Computed values

When PbCa3S4 [P4/mmm] is calculated with PET-OMat-S (machine-learned potential), the bulk elastic modulus is 55 GPa. When IrLiS2 [P-3m1] is calculated with TPSSh, the computed lowest direct band-gap energy E_dir is 2.061 eV. We ran sX-LDA on r-BN [R3m] (+2% uniaxial strain along [11-20], other dimensions held) and found that its computed VBM–CBM gap is 4.9 eV. Measurements on unstrained BN (3-layer polytype, R3m) find an optical gap of 5.95 eV (8 K, micro-photoluminescence). We ran DFT-PBEsol on Al2Ru4TaTi [P4/mmm] and found that its electronic DOS in a window of about ±0.2 eV centered on the Fermi energy is 0.622 states/eV per atom, its G_H is 113.9 GPa, its Young's modulus (Voigt–Reuss–Hill average) is 295.4 GPa, its elastic stiffness coefficient c11 is 393.8 GPa, its elastic stiffness coefficient c12 is 166.5 GPa and its elastic stiffness coefficient c13 is 167.3 GPa. When AlGa2N2P [Imm2] ((100) in-plane biaxial strain of +1.5%, no out-of-plane cell relaxation) is calculated with DFT-PBEsol, the energy relative to the unstrained structure is 6.459 meV per atom and the average of the two in-plane principal stresses (tension taken as positive) is 5.017 GPa. When Zn3Pd2NiSc6 [Cmmm] is calculated with LDA (VWN), the electronic DOS in a window of about ±0.4 eV centered on the Fermi energy is 0.748 states/eV per atom. When AuInSb2 [Cmmm] is calculated with DFT-PBEsol, the electronic DOS in a window of about ±0.2 eV centered on the Fermi energy is 0.535 states/eV per atom and the mean Fermi speed is 7.231 10⁵ m/s. When Zn2V2C [R-3m] is calculated with optB86b-vdW, the volume is 12 Å³ per atom. We ran DFT (r2SCAN) on PdPtSi4 [P4/mmm] and found that its lowest optical-branch frequency at the BZ center (negative for an imaginary mode) is 83.78 cm^-1. We ran DFT-PBEsol on SrInP [P3m1] (on the lattice of SrInAs) and found that its lowest optical-branch frequency at the BZ center (negative for an imaginary mode) is 99.05 cm^-1. When CuCaP [P63/mmc] is calculated with AM05, the E_form is -0.9 eV atom⁻¹. When fluorite cerium dioxide (biaxially strained by -3% in the (110) plane) is calculated with DFT (r2SCAN), the static ε_r is 26. Experiment gives unstrained CeO2 (cubic, Fm-3m) a static permittivity of 26.